DFT results

Q: What does HSE06 give for SmMoO4Cl (C2/m) (remark: 4f levels left out)?
A: The computed minimum direct energy gap is 4.32 eV.

Q: What does r2SCAN give for KRuF6 (R-3m)?
A: The computed minimum direct energy gap is 2.27 eV.

Q: What does HSE06 give for Cs2LiAsO4 (Cmc21)?
A: The computed minimum direct energy gap is 5.82 eV.

Task: estimate the HSE06 result for Sb3O6TeCl (Cm).
Answer: computed minimum direct energy gap 4.03 eV

Task: estimate the r2SCAN+rVV10 result for PdIBr (P21/c).
Answer: computed minimum direct energy gap 0.52 eV

Q: What does HSE06 give for Cs4Pb2Sn3 (P21)?
A: The computed minimum direct energy gap is 1.20 eV.

Experimentally, BiOBr (P4/nmm) has a smallest direct gap of 3.0 eV (293 K, optical absorption) and a band gap of 2.92 eV (experimental value quoted from Springer Materials).
Task: estimate the HSE06 result for tetragonal BiOBr.
Answer: computed minimum direct energy gap 3.30 eV and computed band gap with SOC 2.69 eV

Q: What does HSE06 give for zircon-type SmVO4 (remark: 4f levels left out)?
A: The computed minimum direct energy gap is 4.51 eV.